DFT results

Task: estimate the RPBE-D3(0) on r²SCAN+rVV10 geometries result for a single Se atom on freestanding pristine 1L h-BN (remark: r2SCAN+rVV10 missed the one such barrier measured; bonds of the sheet break open; the atom probably desorbs more easily than it passes; partly strain, at r2SCAN+rVV10's lattice constant).
Answer: energy barrier for passing through the sheet from the landing site 7.04 eV

Task: estimate the HSE06 on r²SCAN geometries result for an O atom (bonded to 3 In and 1 Ga; 3.60 Å from the defect) at an O vacancy holding two H (charge +2; as one H on metal and a hydroxyl; the missing O was bonded to 1 In, 2 Ga and 1 Zn; nearest metals Ga at 1.7 Å, Ga at 2.2 Å, In at 2.4 Å, Zn at 2.5 Å and Zn at 3.6 Å) in amorphous multicomponent oxide with In, Ga and Zn cations in a mole ratio of 1:2:1 (remark: such values missed their lab check; a learned potential made the glass).
Answer: ¹⁷O quadrupole coupling constant (C_Q) -2.82 MHz

Q: What does rev-vdW-DF2 give for the reaction dmbd* + O* → CH3C(CH2)C(CH2)CH2* + OH* on Ru(10-15) (dmbd: 2,3-dimethylbutadiene) (remark: this method missed its lab check)?
A: The E<sub>TS</sub> − E<sub>IS</sub>, with the reactants adsorbed separately as the initial state is 1.76 eV.

Q: What does r²SCAN give for SrAg<sub>2</sub>Ge<sub>2</sub> (I4/mmm)?
A: The length of lattice vector a is 4.457 Å and the unit-cell parameter c is 10.817 Å.
In the lab, it shows a = 4.45, c = 10.85 Å (single crystal, single-crystal X-ray diffraction).

Q: What does LAK with a full core hole on r²SCAN geometries give for an O atom (of a hydroxyl; neighbours Zn at 2.08 Å (which has 5 O), Zn at 2.15 Å (5 O), In at 2.32 Å (6 O); H at 0.966 Å; 0.97 Å from the defect) at interstitial H (charge +1; as a hydroxyl; nearest metals Zn at 2.5 Å, Zn at 2.5 Å, Zn at 2.5 Å, In at 2.6 Å and Zn at 3.1 Å) in amorphous In-Ga-Zn oxide (In:Ga:Zn = 1:3:6) (1 eV broadening, energy scale calibrated to ZnO's measured peak) (remark: not checked against measurements; a learned potential made the glass)?
A: The X-ray absorption cross-section σ at O K-edge peak 1 of 3 is 1.54 Mb, the X-ray absorption cross-section σ at the 2nd of 3 O K-edge peaks is 0.64 Mb and the photoabsorption cross-section σ at the 3rd of 3 O K-edge peaks is 0.71 Mb.

Task: estimate the transition-state theory on HSE06-D3(BJ)//r²SCAN+rVV10 result for MoCl5 adsorbed on a full inhibitor layer of butylamine (bound by BuNH2 → C4H11N*; 1.7 per nm²), less one molecule per cell, on amorphous Si<sub>3</sub>N<sub>4</sub> with 4.3×10¹⁴ cm⁻² NH<sub>2</sub> and 4.3×10¹⁴ cm⁻² NH (1.16 nm² supercell) (remark: not checked against measurements; a better pose may have been missed; one patch of a glass that a learned potential made; the slab has a lower form; with estimated vibrations).
Answer: Arrhenius desorption activation energy of the intact molecule at 400 °C 1.85 eV, decadic logarithm of the molecular desorption rate constant in s⁻¹ at 250 °C 1.3, decadic logarithm of the molecular desorption rate constant in s⁻¹ at 400 °C 5.2 and decadic logarithm of the molecular desorption rate constant in s⁻¹ at 550 °C 7.8

Q: What does GGA-PBEsol give for anatase TiO2 with 1 Mg for Ti and 2 Sb for Ti in 8 formula units (lowest arrangement found, stress-free, space group P2, the ideal anatase cell's axes a ≤ b) (remark: not checked against measurements)?
A: The length of lattice vector a is 3.823 Å, the length of lattice vector b is 3.823 Å, the unit cell parameter c is 9.816 Å, the V<sub>f</sub>.u. is 35.87 Å3 and the maximum lattice angle deviation from 90° is 0.1 degrees.

Task: estimate the HSE06-D3(BJ)//r²SCAN+rVV10 result for the etch step (*Si)SiH3 → *SiH + SiH2(g) (SiH2 leaving; once the site has reacted with 2 H2) on Si(100)-(2×1), with one H on each dimer atom (1.18 nm² cell) (remark: its k-points omit Γ, so the gap may be too wide; the saddle covers only part of the step).
Answer: theoretical thin-slab bandgap (transition state, surface states included) 2.18 eV